{"formula": "Ga2CuCo", "sg": "Fm-3m", "xc": "r2SCAN", "largest atomic magnetic moment [μB]": 0.88, "saturation magnetisation μ_0M_s [T]": 0.00, "unsigned degree of spin polarisation at E_F [%]": 0.00, "E(lowest non-FM order) − E(FM) [meV per magnetic atom]": -33}
{"formula": "(120)-oriented Fe6W2C surface", "sg": "Pmmm", "xc": "r2SCAN", "surface energy per unit area [J m⁻²]": 2.57}
{"formula": "Sr3Ta3Ni4", "sg": "Cmcm", "xc": "r2SCAN", "mass per unit volume [g/cc]": 6.38, "formation energy ΔE_cp relative to the most competing phases [meV per atom]": 47, "cohesive energy (E_coh) [eV per atom]": 4.95, "density of states at the Fermi level [per eV per atom]": 0.49}
{"formula": "PbBaO3", "sg": "Imma", "xc": "HSE06", "calculated minimum direct band gap [eV]": 0.50}
{"formula": "MnCoNaRbSe3", "sg": "C2/c", "xc": "r2SCAN", "cell volume per atom [Å^3/atom]": 27.8}
{"formula": "AlCu3P2", "sg": "Pna21", "xc": "r²SCAN+rVV10", "mass per unit volume [g/cc]": 5.14, "formation energy ΔE_cp relative to the most competing phases [meV per atom]": 110, "cohesive energy (E_coh) [eV per atom]": 4.06, "density of states at the Fermi level [per eV per atom]": 0.07}
{"formula": "SnCoNiCuS4", "sg": "P4/nmm", "xc": "r²SCAN+rVV10", "cell volume per atom [Å^3/atom]": 18.5}
{"formula": "pyrochlore V2Lu2O7", "xc": "r²SCAN+U", "total magnetic moment per atom [μ_B/atom]": 0.18, "observed": "net moment = 0.176 μB/atom (at 5 K, by magnetisation measurements, on a polycrystal)"}
{"formula": "pretulite (ScPO4)", "xc": "AFQMC on the volume (with the RPA's size correction)", "AFQMC equilibrium volume [Å^3/atom]": 10.42, "relative AFQMC correction to the equilibrium volume [%]": -0.7, "AFQMC bulk modulus [GPa]": 169, "observed": "volume = 10.43 Å³/atom (diffraction)"}
{"formula": "(10-11)-oriented Ni26La3 surface", "sg": "P-3m1", "xc": "r2SCAN", "surface energy per unit area [J m⁻²]": 1.84}
{"formula": "(0001)-oriented V4Ga2S7 surface", "sg": "R3m", "xc": "r2SCAN", "surface energy per unit area [J m⁻²]": 0.03}
{"formula": "Mn2GeSe5", "sg": "P-3", "xc": "r²SCAN+rVV10", "E(lowest non-FM order) − E(FM) [meV per magnetic atom]": 12}
{"formula": "PbBr2", "sg": "Fm-3m", "xc": "r2SCAN", "shear modulus G [GPa]": 10, "Young's modulus [GPa]": 28}
{"formula": "BeSi2Sb2", "sg": "C2/c", "xc": "r²SCAN+rVV10", "total magnetic moment per atom [μ_B/atom]": 0.00}
{"formula": "ScSrO", "sg": "Cmcm", "xc": "r2SCAN", "E_form [eV per atom]": -2.04}
{"formula": "CaMgCu2As2", "sg": "P21/m", "xc": "HSE06", "calculated band gap E_g [eV]": 0.24}
{"formula": "MoCoNiS4", "sg": "P-42m", "xc": "r²SCAN+rVV10", "largest atomic magnetic moment [μB]": 1.77, "saturation magnetisation μ_0M_s [T]": 0.26, "unsigned degree of spin polarisation at E_F [%]": 77, "E(lowest non-FM order) − E(FM) [meV per magnetic atom]": 27}
{"formula": "Ru2SrTe5", "sg": "P21/c", "xc": "r2SCAN", "mass per unit volume [g/cc]": 7.10, "formation energy ΔE_cp relative to the most competing phases [meV per atom]": 66, "cohesive energy (E_coh) [eV per atom]": 3.96}
{"formula": "MgSO3·5H2O", "sg": "P1", "xc": "r²SCAN+rVV10", "cell volume per atom [Å^3/atom]": 8.1}
{"formula": "Mn5SiO12", "sg": "P-1", "xc": "r²SCAN+U", "E_form [eV per atom]": -2.02}
{"formula": "Sc3FeO6", "sg": "Pna21", "xc": "HSE06", "largest atomic magnetic moment [μB]": 3.80, "saturation magnetisation μ_0M_s [T]": 0.00, "E(lowest non-FM order) − E(FM) [meV per magnetic atom]": -131}
{"formula": "Cs2RbI2", "sg": "Cmcm", "xc": "rev-vdW-DF2", "total magnetic moment per atom [μ_B/atom]": 0.00}
{"formula": "(102)-oriented Ti6NiN7 surface", "sg": "P21/m", "xc": "r2SCAN", "surface energy per unit area [J m⁻²]": 1.34}
{"formula": "AuKTe", "sg": "P63/mmc", "xc": "r²SCAN+rVV10", "mass per unit volume [g/cc]": 6.64, "formation energy ΔE_cp relative to the most competing phases [meV per atom]": -46, "cohesive energy (E_coh) [eV per atom]": 3.14, "density of states at the Fermi level [per eV per atom]": 0.02}
{"formula": "Ir8Ru8Sc6Si7", "sg": "Fm-3m", "xc": "r2SCAN", "mass per unit volume [g/cc]": 10.72, "formation energy ΔE_cp relative to the most competing phases [meV per atom]": 104, "cohesive energy (E_coh) [eV per atom]": 6.41, "density of states at the Fermi level [per eV per atom]": 0.59}
{"formula": "NbO2", "sg": "P21/c", "case": "ISPIN = 1", "xc": "r2SCAN", "E_form [eV per atom]": -2.78, "observed": "NbO2 (I41/a): formation enthalpy = -812 kJ/mol, or -2.81 eV/atom (298 K)"}
{"formula": "Rb2CuVO4", "sg": "C2/m", "xc": "r2SCAN", "total magnetic moment per atom [μ_B/atom]": 0.00}
{"formula": "NiCo3U4", "sg": "Pmm2", "xc": "r2SCAN", "mass per unit volume [g/cc]": 14.49, "formation energy ΔE_cp relative to the most competing phases [meV per atom]": 183, "cohesive energy (E_coh) [eV per atom]": 5.13, "density of states at the Fermi level [per eV per atom]": 0.97}
{"formula": "Mo3VN4", "sg": "P63mc", "xc": "r2SCAN", "cell volume per atom [Å^3/atom]": 9.8}
{"formula": "MnNbB", "sg": "P-62m", "xc": "PBEsol+DMFT at 600 K with a fixed double counting, paramagnetic", "gap in the paramagnetic DMFT spectral function [eV]": 0.0, "DMFT mass enhancement": 1.30, "linear specific-heat coefficient γ (DMFT, per f.u.) [mJ/(mol K²)]": 4.1, "maximum root-mean-square z component of the instantaneous local moment in DMFT [μB]": 1.89, "largest long-lived local moment of the paramagnet along a single axis from dynamical mean-field theory [μB]": 0.25}
{"formula": "(101)-oriented CrB4 surface", "sg": "Pnnm", "case": "ISPIN = 1", "xc": "r2SCAN", "surface energy per unit area [J m⁻²]": 2.45}
{"formula": "(021)-oriented VNbSrNaO6 surface", "sg": "P21", "xc": "r2SCAN", "remark": "may be polar", "surface energy per unit area [J m⁻²]": 1.20}